DFT results

Calculations on corundum-type Ga2O3 with Boltzmann equation in the hybrid HSE06 yield a relative coherence contribution to the lattice thermal conductivity at room temperature (HSE06) of 3.83 %, a ratio of maximum to minimum directional lattice thermal conductivity at room temperature from the Boltzmann transport equation with HSE06 of 1.19, a lowest principal lattice thermal conductivity (LTC) at room temperature from an HSE06 phonon BTE calculation of 13.55 W/(m·K), a mode-averaged phonon linewidth normalized by frequency at room temperature with the HSE06 hybrid functional of 2.1 % and a HSE06-BTE ⟨κ_l⟩ at room temperature of 14.43 W/(m·K). In experiments on Ga2O3 (β, C2/m), the thermal conductivity is 21 W/(m K).
With Boltzmann equation in the hybrid HSE06, we obtain for ZnWO4 in P2/c a relative coherence contribution to the lattice thermal conductivity at room temperature (HSE06) of 10 %, a ratio of maximum to minimum directional lattice thermal conductivity at room temperature from the Boltzmann transport equation with HSE06 of 2.85, a lowest principal lattice thermal conductivity (LTC) at room temperature from an HSE06 phonon BTE calculation of 1.94 W/(m·K), a mode-averaged phonon linewidth normalized by frequency at room temperature with the HSE06 hybrid functional of 2.9 % and a HSE06-BTE ⟨κ_l⟩ at room temperature of 3.65 W/(m·K). Measurements on ZnWO4 (P2/c) find a thermal conductivity of 4.54 W/(m K) (along c, 300 K, steady-state longitudinal heat flow).